Computed values

crystal; space group; theory; remark; result; observed
Ag3GaIn2Se6; C2; Boltzmann equation in r2SCAN; -; "maximum-to-minimum directional phonon thermal conductivity ratio at room temperature from the r²SCAN functional 1.22; lowest directional κL at room temperature (r2SCAN) 0.57 W/(m K); mean fractional phonon linewidth ⟨Γ/ω⟩ at room temperature from r²SCAN 6.0 %; κl,avg (300 K, phonon BTE, r2SCAN) 0.64 W/(m K)"; -
ordered Ga0.125Al0.875N; Cm; Boltzmann equation in r2SCAN; -; "maximum-to-minimum directional phonon thermal conductivity ratio at room temperature from the r²SCAN functional 1.18; lowest directional κL at room temperature (r2SCAN) 124.74 W/(m K); mean fractional phonon linewidth ⟨Γ/ω⟩ at room temperature from r²SCAN 0.2 %; κl,avg (300 K, phonon BTE, r2SCAN) 139.08 W/(m K)"; -
CaFeO4 (calcium ferrate(VI)); I4_1/a; Boltzmann equation in r2SCAN; without scattering by spins; "maximum-to-minimum directional phonon thermal conductivity ratio at room temperature from the r²SCAN functional 1.6; lowest directional κL at room temperature (r2SCAN) 2.22 W/(m K); κl,avg (300 K, phonon BTE, r2SCAN) 3.12 W/(m K)"; -
Mg5CdS6; C2/m; Boltzmann equation in r2SCAN; -; "maximum-to-minimum directional phonon thermal conductivity ratio at room temperature from the r²SCAN functional 1.16; lowest directional κL at room temperature (r2SCAN) 4.18 W/(m K); mean fractional phonon linewidth ⟨Γ/ω⟩ at room temperature from r²SCAN 2.4 %; κl,avg (300 K, phonon BTE, r2SCAN) 4.45 W/(m K)"; -
Ir2RuTe6; C2/m; Boltzmann equation in r2SCAN; "without scattering by electrons; metallic, and in good metals electrons carry most of the heat; the lattice part leaves out scattering by electrons, so may be too high"; "maximum-to-minimum directional phonon thermal conductivity ratio at room temperature from the r²SCAN functional 3.16; lowest directional κL at room temperature (r2SCAN) 7.82 W/(m K); κl,avg (300 K, phonon BTE, r2SCAN) 14.25 W/(m K)"; -
ordered Ti2In0.5Al0.5N; Pmma; Boltzmann equation in r2SCAN; "without scattering by electrons; metallic, and in good metals electrons carry most of the heat; the lattice part leaves out scattering by electrons, so may be too high"; "maximum-to-minimum directional phonon thermal conductivity ratio at room temperature from the r²SCAN functional 2.47; lowest directional κL at room temperature (r2SCAN) 7.44 W/(m K); κl,avg (300 K, phonon BTE, r2SCAN) 11.77 W/(m K)"; -
HoMoN2; Pnma; Boltzmann equation in r2SCAN; "without scattering by electrons; metallic, and in good metals electrons carry most of the heat; the lattice part leaves out scattering by electrons, so may be too high"; "maximum-to-minimum directional phonon thermal conductivity ratio at room temperature from the r²SCAN functional 2.05; lowest directional κL at room temperature (r2SCAN) 16.01 W/(m K); κl,avg (300 K, phonon BTE, r2SCAN) 22.49 W/(m K)"; -
MgZn2Se3; Cc; Boltzmann equation in r2SCAN; -; "maximum-to-minimum directional phonon thermal conductivity ratio at room temperature from the r²SCAN functional 1.15; lowest directional κL at room temperature (r2SCAN) 10.68 W/(m K); mean fractional phonon linewidth ⟨Γ/ω⟩ at room temperature from r²SCAN 0.8 %; κl,avg (300 K, phonon BTE, r2SCAN) 11.44 W/(m K)"; MgZn2Se3 (alloy, P63mc): thermal conductivity 2.287 W/(m K) (295 K, photopyroelectric calorimetry)
AsSc3Te3; P2_1/m; Boltzmann equation in r2SCAN; without scattering by electrons; "maximum-to-minimum directional phonon thermal conductivity ratio at room temperature from the r²SCAN functional 2; lowest directional κL at room temperature (r2SCAN) 2.82 W/(m K); κl,avg (300 K, phonon BTE, r2SCAN) 3.89 W/(m K)"; -
Nd3GdAl4O12; Pm; Boltzmann equation in r2SCAN; without scattering by spins; "maximum-to-minimum directional phonon thermal conductivity ratio at room temperature from the r²SCAN functional 1.3; lowest directional κL at room temperature (r2SCAN) 5.69 W/(m K); κl,avg (300 K, phonon BTE, r2SCAN) 6.76 W/(m K)"; -
IrO6Sc2; P4_2/mnm; Boltzmann equation in r2SCAN; without scattering by spins; "maximum-to-minimum directional phonon thermal conductivity ratio at room temperature from the r²SCAN functional 1.06; lowest directional κL at room temperature (r2SCAN) 13.27 W/(m K); κl,avg (300 K, phonon BTE, r2SCAN) 13.55 W/(m K)"; -
ScTe2; C2/m; Boltzmann equation in r2SCAN; without scattering by electrons; "maximum-to-minimum directional phonon thermal conductivity ratio at room temperature from the r²SCAN functional 2.84; lowest directional κL at room temperature (r2SCAN) 2.06 W/(m K); κl,avg (300 K, phonon BTE, r2SCAN) 4.30 W/(m K)"; -
CdMg2Te3; Cc; Boltzmann equation in r2SCAN; -; "maximum-to-minimum directional phonon thermal conductivity ratio at room temperature from the r²SCAN functional 1.17; lowest directional κL at room temperature (r2SCAN) 4.75 W/(m K); mean fractional phonon linewidth ⟨Γ/ω⟩ at room temperature from r²SCAN 1.1 %; κl,avg (300 K, phonon BTE, r2SCAN) 5.03 W/(m K)"; -
F8Li2Ni3; C2/m; Boltzmann equation in r2SCAN; without scattering by spins; "maximum-to-minimum directional phonon thermal conductivity ratio at room temperature from the r²SCAN functional 3.35; lowest directional κL at room temperature (r2SCAN) 3.75 W/(m K); κl,avg (300 K, phonon BTE, r2SCAN) 9.41 W/(m K)"; -
kesterite CZTSe; -; Boltzmann equation in r2SCAN; without scattering by electrons; "maximum-to-minimum directional phonon thermal conductivity ratio at room temperature from the r²SCAN functional 1.06; lowest directional κL at room temperature (r2SCAN) 7.03 W/(m K); κl,avg (300 K, phonon BTE, r2SCAN) 7.17 W/(m K)"; thermal conductivity 3.2 W/(m K)
Cu2SSe2Sn; Cmc2_1; Boltzmann equation in r2SCAN; without scattering by electrons; "maximum-to-minimum directional phonon thermal conductivity ratio at room temperature from the r²SCAN functional 1.13; lowest directional κL at room temperature (r2SCAN) 5.21 W/(m K); κl,avg (300 K, phonon BTE, r2SCAN) 5.52 W/(m K)"; -
Ra3Cr2S6; R-3c; Boltzmann equation in r2SCAN; without scattering by spins; "maximum-to-minimum directional phonon thermal conductivity ratio at room temperature from the r²SCAN functional 1.9; lowest directional κL at room temperature (r2SCAN) 1.50 W/(m K); κl,avg (300 K, phonon BTE, r2SCAN) 1.95 W/(m K)"; -
Ba3Cr2Se6; R-3c; Boltzmann equation in r2SCAN; without scattering by spins; "maximum-to-minimum directional phonon thermal conductivity ratio at room temperature from the r²SCAN functional 1.33; lowest directional κL at room temperature (r2SCAN) 1.13 W/(m K); κl,avg (300 K, phonon BTE, r2SCAN) 1.26 W/(m K)"; -
Na3FeO3; P21/c; Boltzmann equation in r2SCAN; without scattering by spins; "maximum-to-minimum directional phonon thermal conductivity ratio at room temperature from the r²SCAN functional 1.59; lowest directional κL at room temperature (r2SCAN) 2.32 W/(m K); κl,avg (300 K, phonon BTE, r2SCAN) 2.94 W/(m K)"; -
Ca5FGe3; I4/mcm; Boltzmann equation in r2SCAN; "without scattering by electrons or spins; metallic, and in good metals electrons carry most of the heat; the lattice part leaves out scattering by electrons, so may be too high"; "maximum-to-minimum directional phonon thermal conductivity ratio at room temperature from the r²SCAN functional 1.07; lowest directional κL at room temperature (r2SCAN) 2.29 W/(m K); κl,avg (300 K, phonon BTE, r2SCAN) 2.40 W/(m K)"; -
AgCuGeHgTe4; I-4; Boltzmann equation in r2SCAN; without scattering by electrons; "maximum-to-minimum directional phonon thermal conductivity ratio at room temperature from the r²SCAN functional 1.01; lowest directional κL at room temperature (r2SCAN) 1.41 W/(m K); κl,avg (300 K, phonon BTE, r2SCAN) 1.42 W/(m K)"; -
CaO4Ru; P-1; Boltzmann equation in r2SCAN; without scattering by spins; "maximum-to-minimum directional phonon thermal conductivity ratio at room temperature from the r²SCAN functional 1.71; lowest directional κL at room temperature (r2SCAN) 2.32 W/(m K); κl,avg (300 K, phonon BTE, r2SCAN) 3.03 W/(m K)"; -
Mg3OSn; Pm-3m; Boltzmann equation in r2SCAN; without scattering by electrons; "maximum-to-minimum directional phonon thermal conductivity ratio at room temperature from the r²SCAN functional 1; lowest directional κL at room temperature (r2SCAN) 4.69 W/(m K); κl,avg (300 K, phonon BTE, r2SCAN) 4.69 W/(m K)"; -
Al2GaP3; Cc; Boltzmann equation in r2SCAN; -; "maximum-to-minimum directional phonon thermal conductivity ratio at room temperature from the r²SCAN functional 1.13; lowest directional κL at room temperature (r2SCAN) 35.44 W/(m K); mean fractional phonon linewidth ⟨Γ/ω⟩ at room temperature from r²SCAN 0.4 %; κl,avg (300 K, phonon BTE, r2SCAN) 37.91 W/(m K)"; -